Calculated properties

AgGa4AlTe8 (space group P-42m) by PBEsol (remark: without LO-TO splitting) -> maximum zone-center phonon frequency (no LO-TO splitting) 310 cm⁻¹
K3In2Br5 (space group I4/mmm) by r2SCAN (remark: without LO-TO splitting) -> maximum zone-center phonon frequency (no LO-TO splitting) 137 cm⁻¹
AgAlSe2 (space group P3m1), keeping the AgAlS2 lattice by r2SCAN (remark: without LO-TO splitting) -> maximum zone-center phonon frequency (no LO-TO splitting) 428 cm⁻¹
AgHg2BSe4 (space group I-4), -0.8% (001) biaxial strain by MACE-MPA-0 (machine-learned potential) (remark: without LO-TO splitting) -> maximum zone-center phonon frequency (no LO-TO splitting) 486 cm⁻¹
Nb4VCN4 (space group P-6m2) by PBEsol (remark: without LO-TO splitting) -> maximum zone-center phonon frequency (no LO-TO splitting) 698 cm⁻¹
YV2Ge2 (space group I4/mmm) by PBEsol (remark: without LO-TO splitting) -> maximum zone-center phonon frequency (no LO-TO splitting) 301 cm⁻¹
AuAg3 (space group I4/mmm), -3% biaxial strain parallel to (001), zero out-of-plane strain by MACE-MPA-0 (machine-learned potential) (remark: without LO-TO splitting) -> maximum zone-center phonon frequency (no LO-TO splitting) 169 cm⁻¹
Cu2TiS3 (space group C2/m) by PET-OMAD-S (machine-learned potential) (remark: without LO-TO splitting) -> maximum zone-center phonon frequency (no LO-TO splitting) 380 cm⁻¹
Ca2PtPd (space group P4/mmm) by PBEsol (remark: without LO-TO splitting) -> maximum zone-center phonon frequency (no LO-TO splitting) 281 cm⁻¹
Nb2Ru2CN (space group Imm2) by PET-OMAD-S (machine-learned potential) (remark: without LO-TO splitting) -> maximum zone-center phonon frequency (no LO-TO splitting) 668 cm⁻¹
Li3AlGa2O6 (space group C2/m) by MACE-MPA-0 (machine-learned potential) (remark: without LO-TO splitting) -> maximum zone-center phonon frequency (no LO-TO splitting) 591 cm⁻¹
2H-WSe2 (space group P63/mmc), external pressure of 1 GPa by r2SCAN+D3(BJ) (remark: without LO-TO splitting) -> maximum zone-center phonon frequency (no LO-TO splitting) 313 cm⁻¹; vs measured: WSe2 (P63/mmc) at ambient pressure: highest zone-centre phonon 310 cm⁻¹ (resonant Raman scattering)
chalcopyrite MgSiAs2, +1.6% (100) biaxial strain by PBEsol (remark: without LO-TO splitting) -> maximum zone-center phonon frequency (no LO-TO splitting) 382 cm⁻¹
ZrMoSe3Te (space group P3m1), -1% (0001) biaxial strain by r2SCAN+rVV10 (remark: without LO-TO splitting) -> maximum zone-center phonon frequency (no LO-TO splitting) 332 cm⁻¹
ScAl4N5 (space group I-4m2), under uniaxial strain of -1.5% in the [100] direction by r2SCAN (remark: without LO-TO splitting) -> maximum zone-center phonon frequency (no LO-TO splitting) 852 cm⁻¹
KLaO2 (space group P63/mmc) by r2SCAN (remark: without LO-TO splitting) -> maximum zone-center phonon frequency (no LO-TO splitting) 443 cm⁻¹